DFT results

When hcp silver (space group P6_3/mmc) is calculated with revPBE (remark: without LO-TO splitting), the ω_max(Γ) is 168 cm^-1.

We ran DFT-PBEsol on layered LCO (space group R-3m) (remark: without LO-TO splitting) and found that its ω_max(Γ) is 587 cm^-1. As measured, it has a highest zone-centre phonon of 595 cm⁻¹ (rhombohedral layered, Raman spectroscopy).

When LiCd2P2 (space group I4/mmm) is calculated with DFT-PBE (remark: without LO-TO splitting), the ω_max(Γ) is 226 cm^-1.

When rocksalt scandium arsenide (under biaxial strain of +1.2% in the (001) plane) is calculated with DFT-PBEsol (remark: without LO-TO splitting), the ω_max(Γ) is 253 cm^-1.

We ran DFT-PBEsol on orthorhombic Mo3Al (space group Immm) (remark: without LO-TO splitting) and found that its ω_max(Γ) is 374 cm^-1.

We ran MACE-MPA-0 (machine-learned potential) on tetragonal ruthenium(IV) oxide (space group P4_2/mnm) (remark: without LO-TO splitting) and found that its ω_max(Γ) is 571 cm^-1. In experiments on it, the highest zone-centre phonon is 716 cm⁻¹ (rutile, single crystal, B2g, highest of Raman-active modes only, Raman scattering).

We ran MEAM (force field) on omega-titanium (at 4 GPa) (remark: without LO-TO splitting) and found that its ω_max(Γ) is 266 cm^-1.

When tetragonal lanthanum oxychloride (space group P4/nmm) is calculated with DFT-PBEsol (remark: without LO-TO splitting), the ω_max(Γ) is 461 cm^-1.

We ran DFT-r2SCAN on half-Heusler titanium cobalt antimonide (space group F-43m) (remark: without LO-TO splitting) and found that its ω_max(Γ) is 262 cm^-1. As measured, it has a highest zone-centre phonon of 264 cm⁻¹ (half-Heusler, 300 K, Raman spectroscopy).

We ran DFT-r2SCAN on hexagonal ordered Ta0.5Nb0.5N (space group P-6m2) (remark: without LO-TO splitting) and found that its ω_max(Γ) is 622 cm^-1.

When Heusler ZrNi2Ga (space group Fm-3m) is calculated with DFT-PBEsol (remark: without LO-TO splitting), the ω_max(Γ) is 225 cm^-1.

When Si2CSn (space group Fmm2) is calculated with DFT-PBE (remark: without LO-TO splitting), the ω_max(Γ) is 668 cm^-1.